First-principles data

According to SOGGA, a (001) slab of GeMgTa (about 14 Å thick, orientation given in the ordered crystal's axes, with aluminum in place of the outermost magnesium) has an electronic density of states near the Fermi level (within about 0.2 eV) of 0.488 states/eV per atom.
According to PBEsol, a CeGe2Rh2(100) slab [No. 139] (8.2 Å thick layer) has a surface energy of 1.70 J/m^2.
According to LAK, the (0001) surface of corundum-type In2O3 [R-3c] (7.3 Å film) has a calculated electronic band gap of 2.25 eV. Experiment gives bulk In2O3 (rhombohedral (corundum-type), from the matched diffraction card and hexagonal indexing, R-3c) an optical gap of 3.08 eV (powder, UV-visible absorption).
According to HSE06, Br$_4$CsGa [Pnma] has a formation enthalpy of -1.45 eV/atom.
At the HSE12 level, a (010) slab of BeHg$_4$Te$_5$ (slab thickness of about 9 Å, surface indexed in the ordered cell) shows an EA of 3.72 eV.
At the HSE06 level, zinc-blende MgSe [F-43m] shows a calculated max. energy gap near E$_F$ of 3.627 eV and a calculated gap between the highest occupied and lowest unoccupied levels of 3.627 eV. Measurements on it find a band gap of 4.0 eV (zincblende).
According to AM05+U, I$_6$MnRb$_2$ [Fm$\bar{3}$m] has a calculated electronic band gap of 0.00 eV.
According to r2SCAN+SOC, a Ba atom occupying a Sr lattice site (Ba$_{\mathrm{Sr}}$) (site 1 of 2) in LiO$_9$Ru$_2$Sr$_3$ [P$\bar{3}$] (1/9 substitution) has an electronic density of states near the Fermi level (within about 0.4 eV) of 0.568 states/eV per atom.